Within r²SCAN, Y4Pb2C (I4/mmm) is found to have a ρ of 6.99 g/cm^3, a decomposition energy ΔEd (compound minus competing phases) of -22 meV/atom, an atomisation energy per atom of 5.01 eV per atom and a Fermi-level density of states of 0.07 per eV per atom.

Within r²SCAN, CaCu3Co4O12 (Im-3, No. 204) (remark: the magnetic order is undecided) is found to have a net magnetization of 0.1 μB per atom.

Within PBEsol, BaScO3 (Pm-3m) (remark: with most of the surface rearranged) is found to have an average surface energy of the equilibrium crystal shape of 0.815 J m⁻², a flatness of the equilibrium crystal shape of 1, an elongation ratio of the Wulff shape of 1, a sphericity Ψ of the equilibrium particle shape of 0.97 and a formation energy at a particle size of 5 nm of -2.790 eV per atom.

Within r²SCAN, Ti4PdZn (P4/mmm, No. 123) is found to have a V/N of 16 Å³/atom.

LiPd6Pt (Fm-3m, No. 225) was studied in r²SCAN, where its ΔHf equals -0.2 eV per atom.

CsMgBr3 (P6_3/mmc, No. 194) was studied in r²SCAN+rVV10, where its bulk modulus B equals 18 GPa.

MoHg8As7P8 (P1, No. 1) was studied in r²SCAN+rVV10, where its maximum on-site magnetic moment equals 1.69 Bohr magnetons, its magnetisation μ0M equals 0.00 T and its FM stabilisation energy against the most favourable competing order equals -13 meV per magnetic atom.

Within r²SCAN+rVV10, NiSO4 (Cmcm, No. 63) is found to have a V/N of 10 Å³/atom. Experimentally, NiSO4 (Cmcm) has a volume of 10.68 Å³/atom (diffraction).

Zr3Al2N (P4_132, No. 213) was studied in r²SCANh (remark: the magnetic order is undecided), where its net magnetization equals 0.1 μB per atom.

Within r²SCAN, Mn28Ni (I-43m) is found to have a ρ of 6.51 g/cm^3, a decomposition energy ΔEd (compound minus competing phases) of 78 meV/atom, an atomisation energy per atom of 3.22 eV per atom and a Fermi-level density of states of 0.65 per eV per atom.

Cd2P2O7 (C2/c, No. 15) was studied in r²SCAN for the defects, against the other code's G0W0 band edges, where its p-type pinning level above the G0W0 valence band edge equals 1.67 eV and its depth of the n-type pinning level below the G₀W₀ quasiparticle CBM equals 0.47 eV.

The (001) face of Pt2Cu2Be (I4/mmm, No. 139) was studied in r²SCAN, where its H2O adsorption energy (r2SCAN) equals -0.44 eV, its NH3 adsorption energy (r2SCAN) equals -0.72 eV and its ΔEad(H2O) − ΔEad(NH3) from DFT with r²SCAN equals 0.28 eV.